As measured, ZrO2 (monoclinic, P21/c) has a smallest direct gap of 5.3 eV (electron energy loss spectroscopy). As measured, ZrO2 (phase not stated) has a density of 6.1 g/cm³ (ceramic, hot isostatically pressed). HSE06 predicts that orthorhombic ZrO2 (No. 29) has a computed smallest valence-to-conduction band separation at the same k-point of 5.70 eV, a density of 6.04 g cm⁻³ and a signed distance to the hull of all other phases (positive above) of 22 meV per atom.

r2SCAN predicts that YPd2P2 (I4/mmm) has a magnetic moment of 0.00 μ_B/atom.